## SbSeBr (Pnma, #62)
rev-vdW-DF2 results
formation energy from the elements: -0.44 eV per atom

## ordered InTe0.5Se0.5 (R3m, #160)
r²SCAN+rVV10 results
formation energy from the elements: -0.53 eV per atom

## Li2NiSiO4 (Pmn21, #31)
r²SCAN+U results
formation energy from the elements: -2.38 eV per atom

## SbO(PO4) (P212121)
DFT (r2SCAN) results
formation energy from the elements: -1.93 eV per atom

## Bi6MoO12 (R-3, #148)
r²SCANh results
formation energy from the elements: -1.43 eV per atom

## HoCo2Si2 (I4/mmm, #139)
r²SCAN+rVV10 results
formation energy from the elements: -0.80 eV per atom

## CsCu3TiSe4 (P21/m, #11)
DFT (r2SCAN) results
formation energy from the elements: -0.88 eV per atom

## Y4O4S3 (Amm2, #38)
DFT (r2SCAN) results
formation energy from the elements: -3.17 eV per atom

## YMn6Ge6 (P6/mmm, #191)
DFT (r2SCAN) results
formation energy from the elements: -0.28 eV per atom

## MnWO4 (P2/c, #13)
r²SCAN+U+rVV10 results
formation energy from the elements: -2.26 eV per atom
measured: formation enthalpy -1305 kJ/mol (monoclinic, 298 K)

## IO3 (P-1, #2)
r²SCAN+D4 results
formation energy from the elements: -0.13 eV per atom

## B6P (R-3m, #166)
DFT (r2SCAN) results
formation energy from the elements: -0.33 eV per atom
measured: formation enthalpy -129.7 kJ/mol (298 K, from white phosphorus; uncertainty up to 25 kcal/mol; assumed Debye temperature used, vapour equilibrium)

## Pd2NbAl (P4/mmm, #123)
DFT (r2SCAN) results
formation energy from the elements: -0.62 eV per atom

## Mg2ZnSe2S (Cmc21, #36)
hybrid DFT (HSE06) results
formation energy from the elements: -1.27 eV per atom

## D03 Fe3Si
DFT (r2SCAN) results
formation energy from the elements: -0.20 eV per atom
measured: formation enthalpy -103 kJ/mol (at 298 K, by metal solution calorimetry)

## In4(P2S6)3 (P21/c, #14)
r²SCAN+rVV10 results
formation energy from the elements: -0.49 eV per atom

## pyrite-type RuS2 (Pa-3)
DFT (r2SCAN) results
formation energy from the elements: -0.71 eV per atom
measured: formation enthalpy -201 kJ/mol

## LiPbI3 (Cmc21, #36)
HSE06+D3 results
formation energy from the elements: -0.91 eV per atom

## BaCu2SiS4 (I222, #23)
r²SCAN+rVV10 results
formation energy from the elements: -1.06 eV per atom

## Ag3SbO4 (P41)
DFT (r2SCAN) results
formation energy from the elements: -0.77 eV per atom

## Ti5Mn7 (P-3m1, #164), nonmagnetic calculation
DFT (r2SCAN) results
formation energy from the elements: 0.02 eV per atom

## La2Pd5Ga3 (P-4m2, #115)
DFT (r2SCAN) results
formation energy from the elements: -0.82 eV per atom

## TiTaMo (I4mm, #107)
DFT (r2SCAN) results
formation energy from the elements: -0.07 eV per atom

## CaCu10Zn2 (Fmmm)
DFT (r2SCAN) results
formation energy from the elements: -0.06 eV per atom

## Rh7Pd (Fm-3m, #225)
DFT (r2SCAN) results
formation energy from the elements: 0.06 eV per atom

## Bi2SeS2 (R-3m, #166)
hybrid DFT (HSE06) results
formation energy from the elements: -0.33 eV per atom

## Li2Pd2Si (Fddd, #70)
r²SCAN+rVV10 results
formation energy from the elements: -0.60 eV per atom

## La2SnO (P4/nmm)
hybrid DFT (HSE06) results
formation energy from the elements: -2.00 eV per atom

## Sr9Pb3N2 (P-3m1, #164)
DFT (r2SCAN) results
formation energy from the elements: -0.78 eV per atom

## NaSrZn2GaSi (Fmmm, #69)
r²SCAN+rVV10 results
formation energy from the elements: -0.19 eV per atom

## spinel ZnIn2O4
r²SCAN0 results
formation energy from the elements: -1.79 eV per atom

## ordered Mg2Ge0.5Si0.5 (R-3m, #166)
DFT (r2SCAN) results
formation energy from the elements: -0.28 eV per atom